First-principles data

| crystal | space group | case | theory | remark | result | lab value |
|---|---|---|---|---|---|---|
| WCr2 | I4/mmm, tetragonal | (100) facet | r²SCAN | - | E_vac − E_F 3.76 eV | - |
| Ag2HgGeSe2S2 | C2 | Na on Hg's site | the study of a defect (r2SCAN+rVV10, against HSE06's band edges) | - | formation energy of the defect with the Fermi level at mid-gap, under growth conditions that favour it 0.58 eV | - |
| Pd5TlAs | P4/mmm, tetragonal | - | r²SCAN | - | enthalpy of formation -0.38 eV per atom | - |
| NaLi2Sb | Fm-3m, cubic | pair: Li Na | a learned potential, in random cells that it relaxed and DFT didn't | - | MLIP ordering energy (MLIP-relaxed cells, no DFT relaxation) 62 meV/atom | - |
| LuNbGe | P4/nmm, tetragonal | - | r2SCAN+rVV10 | - | elongation of the Wulff polyhedron 1; equilibrium morphology flatness 1.4; surface area fraction of the dominant form on the equilibrium crystal shape 29 %; weighted surface energy of the Wulff shape 1.81 J m-2; E_form (5 nm NP) -0.442 eV per atom; equilibrium morphology sphericity 0.92 | - |
| TiBe8Sn7As16 | I-4, tetragonal | (100) facet | r²SCAN | - | surface energy γ 0.84 J m-2 | - |
| NbPd2Pt | Pmmn | (001) surface | r²SCAN | - | E_vac − E_F 4.80 eV | - |
| Zr6ON2 | Pnnm, orthorhombic | - | r²SCAN | - | surface energy for the energetically favored orientation and termination 1.72 J m-2; work function of the most stable termination of the lowest-energy surface 2.99 eV | - |
| In3GaP4 | P-43m, cubic | - | an optimally tuned hybrid with spin-orbit coupling | - | computed energy gap 1.54 eV | In0.75Ga0.25P (P63mc): band gap 1.6 eV (nanostructure, 10 K, photoluminescence assigned to band-to-band emission) |
| Y2Te5O13 | P-1 | - | r²SCAN | - | mass density 5.45 g/cm³; decomposition energy ΔE_d (compound minus competing phases) -3 meV/atom; cohesive energy (E_coh) 4.68 eV per atom | - |
| magnesium selenite | C2/c, monoclinic | - | the study of doping limits (r2SCAN, against HSE06's band edges) | - | n-type doping limit below the conduction band minimum 1.87 eV; p-type Fermi-level pinning energy above the valence-band maximum 0.94 eV | - |
| Ca4Al15 | R-3m, rhombohedral | (0001) facet, another cut | r²SCAN | - | E_vac − E_F 3.34 eV | - |
| CaRh2O4 | Pnma, orthorhombic | - | HSE06 | - | computed energy gap 2.75 eV | - |
| Cu3BSe4 | I-42m | - | r²SCAN | - | E_form of the lowest-energy stoichiometric antisite pair 0.61 eV | - |
| MgSb2O6 | P42/mnm | - | HSE06 | - | computed energy gap 3.20 eV | optical gap 4.3 eV (powder, optical) |
| CaAg6Cd6 | Immm, orthorhombic | - | r2SCAN+rVV10 | - | average volume per atom 20.0 Å^3/atom | - |
| CsCl-type DyAl | - | - | r²SCAN | - | bulk modulus B_0 68 GPa | - |
| Ag2CuPTe4 | I-4 | interstitial H | r2SCAN+rVV10, against HSE06's band edges | - | trap depth of the deepest defect level, relative to the nearest band edge 0.20 eV; donor ionisation energy (E_C − E_D) 0.20 eV; acceptor transition level relative to the valence band maximum 0.28 eV; formation energy of H_i⁺ at the VBM 1.36 eV | - |
| ScMo2O6 | P2_1/c, monoclinic | - | HSE06 | - | maximum magnetic moment on an individual atom 0.48 μ_B; magnetisation μ_0M 0.00 T; energy by which FM order is favored over the best competing order -9 meV per magnetic atom | - |
| Ti47In16Sn | Cm, monoclinic | - | r²SCAN | - | average volume per atom 18.4 Å^3/atom | - |
| MnFe2Sn3 | Cmmm | - | r²SCAN | - | enthalpy of formation 0.03 eV per atom | - |
| Ga26SbN27 | Fm-3m | - | r2SCANh | - | average volume per atom 9.5 Å^3/atom | - |
| BaRh | P-3m1, trigonal | - | r²SCAN | - | mass density 5.18 g/cm³; decomposition energy ΔE_d (compound minus competing phases) 93 meV/atom; cohesive energy (E_coh) 3.87 eV per atom; density of states at the Fermi level 1.06 per eV per atom | - |
| La27RhPt17 | P1, triclinic | - | r²SCAN | - | shear elastic modulus 12 GPa; Young's modulus 35 GPa | - |
| NaCl-type thorium monophosphide | - | - | GGA-PBEsol | - | net magnetic moment μ 0.00 μB/atom | - |
| Ti3PdZn2 | Pmmm, orthorhombic | neutral Zn vacancy (V_Zn) | r²SCAN | - | total magnetic moment change ΔM upon vacancy formation 0.00 μ_B | - |
| silicon diselenide | I-42d, tetragonal | - | r2SCAN+rVV10 | - | mass density 4.03 g/cm³; decomposition energy ΔE_d (compound minus competing phases) -500 meV/atom; cohesive energy (E_coh) 3.91 eV per atom | SiSe2 (Ibam): density 3.65 g/cm³; SiSe2 (phase not stated): cohesive energy 3.61 eV per atom (heats of formation) |
| Sc4O4Se3 | Amm2 | (100) surface | band alignment (HSE06, as a correction to r2SCAN+rVV10) | a learned potential puts a cut that couldn't be used 0.12 J/m² lower; the crystal distorts in a learned potential | HSE06 min(CBO, VBO) vs. InP -0.23 eV; hybrid-functional (HSE06) hole barrier ΔE_v from InP for the most stable surface -0.23 eV; conduction-band discontinuity with respect to InP (HSE06 hybrid functional, lowest-energy surface) 0.18 eV | - |
| SnGeTe2 | Pm | interstitial F | a hydrogen-like model (on r2SCAN+rVV10's band mass) | a hydrogen-like estimate | acceptor transition level relative to the valence band maximum 0.00 eV; trap depth of the deepest defect level, relative to the nearest band edge 0.00 eV | - |
| Tb2MgIr2 | C2/c | (101) surface | r²SCAN | - | surface energy γ 1.28 J m-2 | - |
| MoPt2-type VPt2 | - | (110) facet | r²SCAN | - | surface energy γ 2.06 J m-2 | - |
| CaCoO3 | Cmcm, orthorhombic | double counting: following, kelvin: 600 | r2SCAN+DMFT at 600 K | - | smaller of the magnetic-ion shares of the valence and conduction band edge states in DMFT, taken as 0 when no gap exists or a wide band sets it 0.00 % | - |